Calculated properties

Within r2SCAN+rVV10, CsAgBr2 (Cmcm) is found to have a volume of 33 Å³/atom. In the lab, CsAgBr2 (Cmcm) shows a volume of 33.86 Å³/atom (diffraction). Within r²SCAN, TiW4C5 (Amm2) is found to have a density of 13.37 g/cm³, an energy above competing phases of 222 meV/atom, a cohesive energy of 7.60 eV/atom and a states at Fermi level of 0.40 per eV per atom.